Simulation summary

La₂Ba₂O₅ (space group #14) (+1.5% equibiaxial strain in (001)) was studied in HSE, where its calculated band gap equals 5.29 eV.
Measurements on unstrained BaCu2O2 (I41/amd) find a volume of 16.48 Å³/atom (diffraction). Within SevenNet-0 (machine-learned potential), BaCu2O2 (space group I41/amd) (+1% uniaxial strain along [100]) is found to have a volume of 17.1 Å³ per atom.
GaTlLi₂Se₄ (space group #121) was studied in r²SCAN, where its formation energy equals -0.90 eV per atom.
Na₂CsP (space group #166) was studied in PET-OMat-S (machine-learned potential), where its bulk modulus equals 13 GPa.
When TaBiBa2O6 (R-3) is measured, the band gap is 3.2 eV (film, 40 nm, optical absorption). Within GW (G0W0@PBE), rhombohedral TaBiBa₂O₆ (under 12 GPa pressure) is found to have a calculated band gap of 3.15 eV.
Within GGA-PBEsol, Sn4PbTe5 (space group I4/mmm) is found to have a calculated smallest direct gap of 0.148 eV.
NbCrMo₂N₄ (space group #164) was studied in MACE-MPA-0 (machine-learned potential), where its formation energy equals -0.56 eV per atom.
Co2RuNiCu3 (space group Amm2) was studied in GGA-PBEsol, where its magnetic moment equals 0.21 μB per atom.
GaMgB₄ (space group #71) was studied in MACE-MPA-0 (machine-learned potential), where its formation energy equals 0.09 eV per atom.
CaNaSbCl₆ (space group #149) was studied in GGA-PBEsol, where its shear modulus (Hill average) equals 7.40 GPa, its Young's modulus (Hill average) equals 19.59 GPa, its elastic constant C11 equals 35.25 GPa, its elastic constant C12 equals 19.42 GPa and its elastic constant C13 equals 12.10 GPa.
Fe₃YCa₂O₈ (space group #123) was studied in GAM (remark: doubtful: it includes the strain energy of another functional's geometry), where its formation energy equals -1.79 eV per atom.
SnVW₂S₈ (space group #44) was studied in HSE06+D3(BJ) (remark: doubtful: the cells may be in different spin or electronic states, so their differences needn't come from the stated change), where its density of states within about 0.4 eV of the Fermi level equals 0.132 states/eV per atom, its spin polarisation near the Fermi level equals 35.40 % and its largest spin moment on one atom equals 1.234 μB.
PrRbTe₂ (space group #166) was studied in SevenNet-0 (machine-learned potential), where its volume equals 40.9 Å³ per atom.
Nb2PtLi3 (space group Pmm2) (on the lattice of Nb2PtPd3) was studied in SCAN, where its density of states within about 0.2 eV of the Fermi level equals 0.604 states/eV per atom.
Ru₂BaSiP (space group #107) was studied in BLYP (remark: doubtful: it includes the strain energy of another functional's geometry), where its formation energy equals -0.72 eV per atom.
Within MS-PBEl, NaUN4 (space group R-3m) is found to have a calculated band gap of 0.00 eV.